DFT results

monoclinic barium tellurate (BaTeO4) [P21/c] by DFT-r2SCAN → volume 17 Å³/atom [experimental value: volume = 16.71 Å³/atom (295 K, diffraction)]
TiAlCoCu2 [Cmcm] by DFT-r2SCAN → volume 13 Å³/atom